{"formula": "ZrSiO4", "sg": "#3", "xc": "SevenNet-l3i5+D3(BJ) (machine-learned potential)", "average volume per atom [Å³/atom]": 17.1, "experiment": "ZrSiO4 (I41/amd): volume 10.97 Å³/atom (diffraction)"}
{"formula": "anatase TiO2", "sg": "I41/amd", "case": "-2.25% uniaxial strain along [001], other dimensions held", "xc": "PET-OMat-S (machine-learned potential)", "strain-induced change in total energy [meV atom⁻¹]": 3.543, "uniaxial stress (tension positive) [GPa]": -4.339}
{"formula": "NbZr2CN2", "sg": "#107", "xc": "MACE-MPA-0 (machine-learned potential)", "elastic constant C44 [GPa]": 99.56, "Voigt-Reuss-Hill Poisson ratio ν_VRH": 0.282, "longitudinal sound velocity v_l (polycrystalline) [km/s]": 7.832, "speed of sound (shear waves, polycrystal) [km/s]": 4.316, "elastic-constant Debye temperature T_D [K]": 624.3}
{"formula": "Ti5S7Se3", "sg": "P3m1", "case": "on the lattice of Hf5S7Se3", "xc": "optB88-vdW", "remark": "doubtful", "DOS within ~0.4 eV of E_F [states/eV per atom]": 0.257}